{"compound": "tetragonal La2Ni3IrSn4", "space_group": "P-4m2, #115", "method": "r2SCAN meta-GGA", "unit-cell parameter a [angstrom]": 4.473, "lattice constant c [angstrom]": 10.35}
{"compound": "monoclinic Nb5Ru6Pt", "space_group": "C2/m, #12", "system": "Ta_Nb defect (site 3 of 3), 1/10 substitution", "method": "r2SCAN meta-GGA", "unit-cell parameter a [angstrom]": 8.053, "cell parameter along the b axis [angstrom]": 12.78, "lattice constant c [angstrom]": 4.295, "mean dopant-site bond length (CN = 8) [angstrom]": 2.677, "ΔV/V (per-atom volumes) [%]": -0.028}
{"compound": "HfZr2STe5", "space_group": "Cm", "method": "TM", "remark": "doubtful: it includes the strain energy of another functional's geometry", "heat of formation [eV per atom]": -1.0}
{"compound": "TiCuAl6", "space_group": "P4/mmm", "system": "W substituting for Ti, 1 in 4", "method": "BLYP", "DOS within ~0.4 eV of E_F [states/eV per atom]": 0.514}
{"compound": "orthorhombic CrNiGe", "space_group": "Cmcm, #63", "method": "PBEsol+DMFT", "max. long-lived d moment (PM state) [μB]": 2.469, "maximum instantaneous local moment of a d shell [μB]": 3.010}
{"compound": "LiAg2PSe4", "space_group": "I-42m", "method": "rMGGAC", "hole effective mass (harmonic mean over directions) [m₀]": 0.914, "median of the optical transition energies [eV]": 5.768}
{"compound": "LaPd4Sn2", "space_group": "P42/mnm", "system": "(100) surface, 12.0 Å film", "method": "DFT (PBEsol)", "average nearest-neighbor distance [angstrom]": 2.659, "film thickness (nucleus to nucleus) [angstrom]": 10.16, "shortest interatomic distance [angstrom]": 2.548}
{"compound": "ZrSnPt3Se10", "space_group": "P3m1", "system": "neutral Pt vacancy (site 2 of 3), 45-atom cell, from the pure elements", "method": "optB86b-vdW", "remark": "doubtful: it includes the strain energy of another functional's geometry", "formation energy [eV]": 3.4}
{"compound": "orthorhombic InGa7P2As6", "space_group": "Cmm2, #35", "system": "neutral V_As defect (site 2 of 3), 32-atom supercell", "method": "optB88-vdW", "remark": "doubtful", "net spin magnetisation per cell [μB]": 0.401, "maximum local spin moment [μB]": 0.076}
{"compound": "tetragonal InAl2BN4", "space_group": "P-42m, #111", "system": "Ti_In defect, 1/8 substitution", "method": "r2SCAN+D3(BJ)-ATM", "remark": "doubtful: it includes the strain energy of another functional's geometry", "substitution energy E_sub [eV]": -2.9}
{"compound": "orthorhombic ZrHf3TaCo", "space_group": "Imm2, #44", "method": "SevenNet-0 (machine-learned potential)", "heat of formation [eV per atom]": -0.1}
{"compound": "monoclinic Pb8S5SeTe2", "space_group": "P2/m, #10", "system": "neutral Se_Pb defect (next to 4 S and 2 Te), 32-atom supercell", "method": "HSE06 hybrid DFT", "theoretical max. energy gap near E_F [eV]": 0.964, "theoretical occupied-unoccupied gap [eV]": 0.964}
{"compound": "monoclinic BaCoTe2O8", "space_group": "C2/m, #12", "method": "HSE06 hybrid DFT", "unit-cell parameter a [angstrom]": 8.725, "cell parameter along the b axis [angstrom]": 5.847, "lattice constant c [angstrom]": 7.940, "calculated density [g/cm³]": 4.763, "average nearest-neighbor distance [angstrom]": 1.903, "lattice angle β of the conventional cell [degrees]": 94.11}
{"compound": "monoclinic bismuth orthoborate", "space_group": "P2_1/c, #14", "method": "HSE12s", "theoretical max. energy gap near E_F [eV]": 4.497, "theoretical occupied-unoccupied gap [eV]": 4.497}
{"compound": "trigonal Ca3Al4Sn2", "space_group": "P31m, #157", "system": "As_Sn defect, 1/6 substitution", "method": "DFT-LDA", "DOS within ~0.4 eV of E_F [states/eV per atom]": 0.351}
{"compound": "Cr2ZnC", "space_group": "R-3m", "system": "(11-20) surface, 8.4 Å film", "method": "N12", "remark": "doubtful: it includes the strain energy of another functional's geometry", "γ_surf [J/m2]": 3.1}
{"compound": "orthorhombic SnIn2GeP4", "space_group": "Fmm2, #42", "system": "neutral In_Sn defect, 32-atom supercell, elemental reference states", "method": "DFT (PBEsol)", "formation energy [eV]": -0.2}
{"compound": "monoclinic Rb3KZn2Ge2", "space_group": "Pm, #6", "system": "neutral H_i defect, 32-atom supercell", "method": "r2SCAN meta-GGA", "remark": "doubtful", "net spin magnetisation per cell [μB]": 0.250, "maximum local spin moment [μB]": 0.010}
{"compound": "orthorhombic Ba3SrRh2H10", "space_group": "Pmm2, #25", "method": "DFT (PBEsol)", "cell volume per atom [A^3/atom]": 15}
{"compound": "WMoSSe3", "system": "Nb_W defect in a sheet, 1/6 substitution", "method": "DFT (PBEsol)", "remark": "doubtful", "E_vac − E_F [eV]": 5.7}
{"compound": "monoclinic Bi3Te2Se2", "space_group": "C2/m, #12", "method": "r2SCAN meta-GGA", "heat of formation [eV per atom]": -0.3}
{"compound": "Sc4CoAl3", "space_group": "P4/mmm", "method": "r2SCAN meta-GGA", "DOS within ~0.4 eV of E_F [states/eV per atom]": 0.410, "spin polarisation near the Fermi level [%]": 17.58, "maximum local spin moment [μB]": 1.455}
{"compound": "orthorhombic IrCu2Al4", "space_group": "Cmmm, #65", "system": "neutral V_Cu defect, 28-atom supercell, elemental reference states", "method": "PET-OMat-S (machine-learned potential)", "formation energy [eV]": 0.8}
{"compound": "cubic Ca2ScTaO6", "space_group": "Fm-3m, #225", "method": "MACE-MPA-0 (machine-learned potential)", "heat of formation [eV per atom]": -3.2}
{"compound": "tetragonal MnFeCo2Ni4", "space_group": "P-4m2, #115", "system": "Mo_Mn defect, 1/4 substitution", "method": "DFT (PBEsol)", "substitution energy E_sub [eV]": -0.2}
{"compound": "monoclinic Ga2Al4N5As", "space_group": "Cm, #8", "system": "O_N defect (site 2 of 5), 1/10 substitution", "method": "HSE06 hybrid DFT", "remark": "doubtful: it includes the strain energy of another functional's geometry", "substitution energy E_sub [eV]": -2.2}
{"compound": "Ni2AuZn", "space_group": "Pmmn", "system": "(100) surface, 8.5 Å film", "method": "DFT-LDA", "remark": "doubtful: the cells may differ in a second way, such as a distortion that only some of them made, so their differences needn't come from the stated change", "E_vac − E_F [eV]": 5.0}
{"compound": "tetragonal SrCaTi2O6 (100) surface", "space_group": "I-42m, #121", "system": "film thickness 10.8 Å", "method": "DFT (PBEsol)", "CBM depth below vacuum [eV]": 3.7}
{"compound": "cubic MgTiCu4", "space_group": "F-43m, #216", "system": "Hf_Ti defect, 1/4 substitution", "method": "r2SCAN+SOC", "substitution energy E_sub [eV]": -0.5}
{"compound": "Rh5Co8Ni3", "space_group": "P3m1", "method": "BEEF-vdW", "DOS within ~0.4 eV of E_F [states/eV per atom]": 1.153, "spin polarisation near the Fermi level [%]": -34.61, "maximum local spin moment [μB]": 1.827}
{"compound": "4H-SnS2", "space_group": "P63mc", "system": "Pb substituting for Sn, 1 in 8", "method": "evGW0@PBEsol", "theoretical max. energy gap near E_F [eV]": 0.981, "theoretical occupied-unoccupied gap [eV]": 0.981, "lab value": "undoped SnS2 (4-layer polytype, P63mc): band gap 2.22 eV (optical absorption)"}
{"compound": "orthorhombic magnesium orthogermanate (010) surface", "space_group": "Pbam, #55", "system": "film thickness 13.5 Å", "method": "HISS", "ionization energy [eV]": 8.3}